Simulation summary

## CsSrH2F in P4/mmm, pressure: 0.5 GPa
HSE results
remark: without LO-TO splitting
highest phonon wavenumber at q = 0 (without LO–TO splitting): 1058 cm-1

## SiO2 in C2221
GGA-PBEsol results
remark: without LO-TO splitting
highest phonon wavenumber at q = 0 (without LO–TO splitting): 1239 cm-1
experimental value: SiO2 (rutile (stishovite), P42/mnm): highest zone-centre phonon = 967 cm⁻¹ (Raman scattering)

## HgCd3O4 in Pmmm, under uniaxial strain of +3% in the [010] direction
BEEF-vdW results
remark: without LO-TO splitting
highest phonon wavenumber at q = 0 (without LO–TO splitting): 381 cm-1

## ZnGa2S4 (zinc thiogallate) in P-42m
GGA-PBEsol results
remark: without LO-TO splitting
highest phonon wavenumber at q = 0 (without LO–TO splitting): 356 cm-1